First-principles data

We ran LDA on 4H-Ag [P63/mmc] (started as P63/mmc) and found that its elastic-constant Debye temperature TD is 245.4 K. As measured, Ag (Fm-3m) has a Debye temperature of 225 K (compiled low-temperature limit). When WNiGe [P4/nmm] is calculated with MACE-MPA-0 (machine-learned potential), the elastic stiffness c11 is 227.0 GPa, the elastic stiffness c12 is 262.1 GPa, the elastic stiffness c13 is 142.7 GPa, the elastic stiffness c33 is 309.8 GPa and the elastic stiffness c44 is 56.90 GPa. We ran PBEsol0 on hexagonal tin molybdenum sulfide SnMoS4 [P-6m2] (-1.2% biaxial strain in the (0001) plane) and found that its theoretical bandgap is 1.41 eV. When trigonal hafnium titanium niobium nitride HfTiNbN3 [P-3m1] (P-3m1 order with 0% unlike pairs) is calculated with PET-OMat-S (machine-learned potential), the volume per atom is 10.8 Å^3/atom. We ran PBE+D2 on GaS [P63mc] and found that its theoretical lowest direct band-gap energy E_dir is 1.550 eV. In the lab, GaS (P63/mmc) shows a smallest direct gap of 2.92 eV (modulated reflectance at room temperature). We ran PBE on monoclinic Si6CSn5 [Cm] and found that its electronic density of states near the Fermi level (within about 0.4 eV) is 0.386 states/eV per atom. We ran PBEsol on Cs2SnI6 [Fm-3m] (-2% biaxial strain in the (001) plane) and found that its mass per unit volume is 5.019 g/cc, its ⟨dNN⟩ is 3.120 angstrom, its shortest Cs–neighbor distance in the first coordination shell is 4.005 angstrom, its maximum first-shell Cs–neighbour separation r_max is 4.093 angstrom and its ε⊥ (normal to the (001) plane) is 2.314 %. When Y4AsO4Cl [P2/m] is calculated with r²SCAN (remark: doubtful), the hole effective mass (harmonic mean over directions) is 0.721 mₑ. When tetragonal indium gallium phosphide In3GaP4 [P-4m2] (-0.8% biaxial strain in the (001) plane) is calculated with HSE06@PBE, the theoretical bandgap is 1.33 eV. When In0.75Ga0.25P (P63mc) is measured, the band gap is 1.6 eV (nanostructure, 10 K, photoluminescence assigned to band-to-band emission). When tetragonal iridium nickel silicide IrNi3Si8 [P4/mmm] is calculated with SevenNet-l3i5 (machine-learned potential) (remark: doubtful: it relaxed to a cell whose proportions differ from the given one's by over 8%), the elastic stiffness c44 is 29.33 GPa. When monoclinic SnSSe [P2/m] (+2% uniaxial strain along [001]) is calculated with PBE+D3(BJ), the lattice parameter a is 5.876 angstrom, the b lattice parameter is 3.743 angstrom, the c lattice constant is 6.621 angstrom, the mass per unit volume is 5.239 g/cc, the ⟨dNN⟩ is 2.645 angstrom and the shortest Se–neighbor distance in the first coordination shell is 2.707 angstrom. We ran PBE+U on PbV2SnO7 [Ima2] and found that its lattice parameter a is 10.58 angstrom, its b lattice parameter is 7.335 angstrom and its c lattice constant is 7.089 angstrom. We ran PBEsol on trigonal Cu3PSb [P3m1] (at 2 GPa) and found that its electronic density of states near the Fermi level (within about 0.2 eV) is 0.546 states/eV per atom. When Li3SbO4 [I4/mmm] is calculated with r²SCAN, the theoretical bandgap is 2.49 eV. We ran PBEsol on Hf2Mo3SiCN3 [Imm2] and found that its electronic density of states near the Fermi level (within about 0.2 eV) is 0.368 states/eV per atom. We ran PBEsol on bcc iron [Im-3m] and found that its elastic stiffness c12 is 172.8 GPa, its elastic stiffness c44 is 125.5 GPa, its largest local magnetic moment (spin contribution) is 2.082 μB, its Voigt-Reuss-Hill Poisson ratio ν_VRH is 0.300, its aggregate compressional wave velocity VP is 6.492 km/s and its polycrystalline shear wave velocity is 3.467 km/s. Experimentally, it has a C12 of 135 GPa (α, single crystal, 298 K), a C44 of 117 GPa (single crystal, 298 K), an ordered moment of 2.22 μB (bcc, for Fe, polarised neutron diffraction), a Poisson's ratio of 0.293 (293 K, soft), a longitudinal speed of sound of 5950 m/s (298 K, electrolytic iron) and a transverse speed of sound of 3220 m/s, or 3.22 km/s.